First-principles data

trigonal Ga₃PAs₂ [P-3m1] | vdW-DF | volume 20.6 A^3/atom
Sc3AlGaN5 [Imm2] | PBEsol | volume 10.4 A^3/atom
NaSrHfNbO6 [P4/nmm] | HSE06 | volume 13.0 A^3/atom
MgMnF6 [R-3], at 10 GPa | PBEsol | volume 9.9 A^3/atom
Ru2PdNiSiGe3 [Pm] | r²SCAN | volume 14.5 A^3/atom
rock salt indium(III) arsenide, at p = 1 GPa | SevenNet-0 (machine-learned potential) | volume 23.4 A^3/atom [measured: InAs (F-43m) at ambient pressure: volume = 27.79 Å³/atom (diffraction)]
orthorhombic YPd intermetallic [Pnma] | rVV10 | volume 22.8 A^3/atom
hexagonal TiNi₃SiGe [P-6m2] | vdW-DF2 | volume 13.8 A^3/atom
HfTiV2Ge2 [I4mm] | r²SCAN | volume 15.7 A^3/atom
orthorhombic C₆H₁₁NO₂ [Pna2₁], at p = 6 GPa | MACE-MPA-0+D3(BJ) (machine-learned potential) | volume 7.1 A^3/atom
EuMgSb [I4/mmm] | MACE-MPA-0 (machine-learned potential) | volume 28.9 A^3/atom
trigonal TaW₂CN₂ [P3m1] | PET-OMat-S (machine-learned potential) | volume 10.7 A^3/atom
cubic HfTa intermetallic [Pm-3m], -0.75% (001) biaxial strain | PET-OMAD-S (machine-learned potential) | volume 19.3 A^3/atom
Cd6SSe4Te [P3m1] | PBEsol | volume 28.7 A^3/atom
Y3Ir [Cmcm], at 6 GPa | PBEsol | volume 23.8 A^3/atom
monoclinic GeGa₂S₄ [C2/m] | r²SCAN | volume 19.8 A^3/atom